Calculated properties

Q: What does MACE-MPA-0 (machine-learned potential) give for CdMgSSe in R3m, #160 ([0001] axis strained uniaxially by +1.5%)?
A: The energy relative to the unstrained cell is 1.162 meV/atom and the uniaxial stress, positive in tension is 0.937 GPa.

Q: What does PET-OMat-S+D3(BJ) (machine-learned potential) give for C₁₂H₁₂O₄ in C2/m, #12 (at 1.5 GPa)?
A: The lowest optical phonon at the zone centre (negative if imaginary) is 42.89 cm⁻¹.

Q: What does rSCAN give for Cs3TaO4 in I-42m?
A: The mean electron mass is 0.48 electron masses.

Q: What does PET-OMat-S (machine-learned potential) give for Pt3Pd2Cu in P-3m1?
A: The lowest optical phonon at the zone centre (negative if imaginary) is 36.08 cm⁻¹.

Task: estimate the N12 result for cadmium tin sulfide (CdSn₃S₄) in R3̄m, #166 (remark: doubtful: the gap is so narrow that the bands may be inverted).
Answer: hole mass (harmonic mean over directions) 0.253 m_e

Q: What does TASK give for Sn13C in I-4m2 (at 4 GPa)?
A: The calculated band gap is 0.00 eV.

Task: estimate the HSE06+D3 result for CCl₃F₃Ge in C2/m, #12 (ε = +3% along [100], all other strain components zero).
Answer: mean distance to the nearest neighbour 1.713 Å, shortest distance from F to its first shell of neighbours 1.341 Å and longest distance from F to its first shell of neighbours 1.344 Å

Q: What does MACE-MPA-0 (machine-learned potential) give for Al₄In₂N₃As₃ in Cm, #8 (remark: doubtful: it relaxed to a cell whose proportions differ from the given one's by over 8%)?
A: The volume is 17.6 Å³ per atom.

Q: What does r²SCAN give for lead zinc telluride (PbZn₅Te₆) in P3m1, #156?
A: The volume is 31.0 Å³ per atom.

Task: estimate the PET-OMAD-S (machine-learned potential) result for ordered Ti₀.₅Zr₀.₅N in C2/m, #12 ([010] axis strained uniaxially by +0.8%).
Answer: volume 10.6 Å³ per atom

Q: What does rVV10 give for C₁₂H₂₈NiP₂Se₄ in P2₁/c, #14 (at 6 GPa)?
A: The volume is 8.4 Å³ per atom.
Measurements on C12H28NiP2Se4 (P21/c) at ambient pressure find a volume of 10.85 Å³/atom (100 K, diffraction).

Task: estimate the r²SCAN result for M-Nb2O5 in I4/mmm (+1% uniaxial strain along [110]).
Answer: calculated band gap 2.10 eV
Experimentally, unstrained Nb2O5 (phase not stated) has a band gap of 3.4 eV (approximate).

Task: estimate the HSE result for barium lanthanum tantalum oxide (Ba₂LaTaO₆) in P2₁/c, #14 (-1.2% equibiaxial strain in (010)).
Answer: longest distance from La to its first shell of neighbours 2.387 Å and strain normal to the (010) plane 1.113 %

Task: estimate the HSE result for hafnium gallium carbide (Hf₂GaC) in R3m, #160 (at 8 GPa).
Answer: volume 15.6 Å³ per atom

Q: What does GGA-PBEsol give for Rb₂Si₃Te₅ in C2/m, #12?
A: The shear modulus (Hill average) is 6.97 GPa, the Young's modulus (Hill average) is 18.70 GPa, the Poisson's ratio (Hill average) is 0.342, the longitudinal speed of sound in a polycrystal is 2.571 km/s, the transverse speed of sound in a polycrystal is 1.260 km/s and the elastic Debye temperature is 130.3 K.

Q: What does r²SCAN give for the Ta-Ag compound Ta₄Ag in I4/m, #87?
A: The bulk modulus is 184 GPa.